Computed values

## NbSiB (No. 63)
r²SCAN results
formation energy: -0.6 eV/atom

## AgInTe2 (I-42d), temperature: 300
r2SCAN+rVV10 results
lattice thermal conductivity along c at 300 K by the Boltzmann equation in r2SCAN: 1.68 W/(m K)
measured: thermal conductivity 2.05 W/(m K) (polycrystal, 295 K, laser flash)

## HfNb₅InSb (No. 25)
PBEsol results
shear modulus: 41 GPa
Young's modulus: 113 GPa

## La₃Os (No. 62)
r²SCAN results
volume: 31 Å³/atom

## K₂Cu₃Se₃ (No. 193), (101̄0) surface
r2SCAN+rVV10 results
surface energy: 0.4 J/m2

## W₂SiS₆ (No. 164)
optB86b-vdW results
formation energy: -0.8 eV/atom

## Cs3CuGeTe4 (P212121)
HSE06 results
calculated band gap: 1.6 eV

## wolframite-type MgWO₄
r2SCANh results
formation energy: -2.6 eV/atom
measured: formation enthalpy -1517 kJ/mol (298 K)

## AgInS₂ (No. 33)
r2SCAN+rVV10 results
bulk modulus: 62 GPa
measured: AgInS2 (chalcopyrite, I-42d): bulk modulus 54.1 GPa

## half-Heusler YNiBi (F-43m), temperature: 300, bands: hse06, carriers: holes, doping: 19
AMSET without the carriers' screening of phonons (r2SCAN's bands fitted to HSE06's, with spin-orbit coupling) results
Seebeck coefficient with 10¹⁹ holes per cm³ at 300 K by AMSET: 218 μV/K
peak power factor with holes at 300 K by AMSET: 34.3 μW/(cm K²)
peak power factor with holes at 300 K by AMSET along the best axis: 34.3 μW/(cm K²)
ratio of the best axis's peak power factor with holes at 300 K by AMSET to the worst axis's at that doping: 1.0
peak figure of merit with holes at 300 K for an assumed lattice: 0.63

## Mn₂FeAg₃ (No. 129)
r²SCAN results
formation energy: 0.1 eV/atom

## B₄O₃N₂ (No. 11)
DD-RSH-CAM results
calculated excess of the least direct gap over the band gap by DD-RSH-CAM: 0.07 eV

## TiNbGe₄ (No. 22), spin-orbit: if heavy
r²SCAN results
phonon-limited resistivity at 300 K along the best direction in r2SCAN, with any correction for spin-orbit coupling: 21.79 μΩ cm
ratio of the highest to the lowest resistivity by direction in r2SCAN, with any correction for spin-orbit coupling: 1.16
phonon-limited resistivity at 77 K by Ziman's formula in r2SCAN, with any correction for spin-orbit coupling: 2.94 μΩ cm
rise of the phonon-limited resistivity with temperature at 300 K in r2SCAN, with any correction for spin-orbit coupling: 0.374 % per K
Drude lifetime of the electrons at 300 K in r2SCAN, with any correction for spin-orbit coupling: 11.0 fs
plasma energy in r2SCAN, with any correction for spin-orbit coupling: 4.41 eV

## Cs₂Co₂PtTe₆ (No. 14), temperature: 300
Boltzmann equation in r2SCAN results
mean lattice thermal conductivity in r2SCAN at 300 K: 0.84 W/(m K)
lattice thermal conductivity in its worst direction at 300 K by the Boltzmann equation in r2SCAN: 0.40 W/(m K)
ratio of the best direction's lattice thermal conductivity to the worst's at 300 K by the Boltzmann equation in r2SCAN: 2.87
mean width of the phonons, as a share of their frequency, at 300 K by the Boltzmann equation in r2SCAN: 2.50 %
share of the lattice thermal conductivity that is tunnelling between modes at 300 K by the Boltzmann equation in r2SCAN: 14.00 %

## Bi₂O₂Te (No. 139), (001) surface
r²SCAN results
surface energy: 0.4 J/m2

## TiVC₂ (No. 166), (101̄4) surface
PBEsol results
surface energy: 1.6 J/m2

## rutile SnO2 (P42/mnm)
HSE06 results
magnetic moment: 0.0 μB/atom

## In₄Al₄SnSiTe₈ (No. 81)
r2SCAN+rVV10 results
shear modulus: 19 GPa
Young's modulus: 47 GPa

## CuP₂ (No. 14), temperature: 300
Boltzmann equation in PET-MAD, on a structure that the potential relaxed and DFT didn't results
mean lattice thermal conductivity at 300 K by the Boltzmann equation in a learned potential: 2.44 W/(m K)
lattice thermal conductivity in its best direction at 300 K by the Boltzmann equation in a learned potential: 2.86 W/(m K)
lattice thermal conductivity in its worst direction at 300 K by the Boltzmann equation in a learned potential: 2.13 W/(m K)
ratio of the best direction's lattice thermal conductivity to the worst's at 300 K by the Boltzmann equation in a learned potential: 1.34
mean lattice thermal conductivity with one isotope of each element at 300 K by the Boltzmann equation in a learned potential: 2.45 W/(m K)
mean width of the phonons, as a share of their frequency, at 300 K by the Boltzmann equation in a learned potential: 3.50 %
measured: thermal conductivity 3.57 W/(m K) (single crystal, along a, 300 K, less the electrons' part, steady-state comparative method)

## Zr5C3N2 (I4/mmm), spin-orbit: if heavy
phonons alone in r2SCAN, at 300 K results
phonon-limited resistivity at 300 K in r2SCAN, with any correction for spin-orbit coupling: 17.06 μΩ cm
mean free path of electrons at 300 K in r2SCAN, with any correction for spin-orbit coupling: 8.8 nm

## K₈Pr₆Se₃S₁₂ (No. 3)
r2SCAN+rVV10 with independent particles and HSE06's gap, at long wavelengths results
long-wave birefringence by independent particles: 0.300
long-wave refractive index by independent particles: 2.23

## MnSi3P5 (P1)
r²SCAN results
formation energy: -0.2 eV/atom

## CsNiF₃ (No. 221)
HSE06 results
calculated band gap: 5.8 eV

## Gd₂CrN₂ (No. 139)
r²SCAN results
density: 8.26 g/cm³
cohesive energy: 5.53 eV/atom
states at Fermi level: 0.249 per eV per atom